Computed values

[RPA@r2SCAN] trigonal BaInSiH (P3m1, No. 156): E_f = -0.41 eV atom⁻¹
[PBEsol] monoclinic CaGeP2O8 (C2/m, No. 12): volume = 11.6 Å³/atom [observed: CaGeP2O8 (C2/c): volume = 11.48 Å³/atom (293 K, diffraction)]
[r2SCAN] hexagonal Y4SnN2S (P-6m2, No. 187): density = 5.731 g/cc, average distance from each atom to its closest neighbor = 2.585 Å, lattice constant a = 3.580 Å, unit cell dimension c = 13.95 Å, average Y-site bond length (3 nearest neighbors) = 2.446 Å
[LDA] NiAs-type TiS, shear strain of +3% between the [11-20] and [1-100] directions: lowest zone-center optical phonon frequency (negative if imaginary) = 259.1 cm^-1
[r2SCAN] Mg3BN3 (P4/mmm), at 16 GPa: lowest zone-center optical phonon frequency (negative if imaginary) = 148.0 cm^-1
[PET-MAD-S 1.6 (machine-learned potential)] monoclinic Ti3Ge5As (C2, No. 5): E_f = -0.43 eV atom⁻¹
[PBEsol] trigonal Cs3RbNa2As2 (P3m1, No. 156): volume = 37.9 Å³/atom
[r2SCAN] arsenopyrite-type RhP2: volume = 14.9 Å³/atom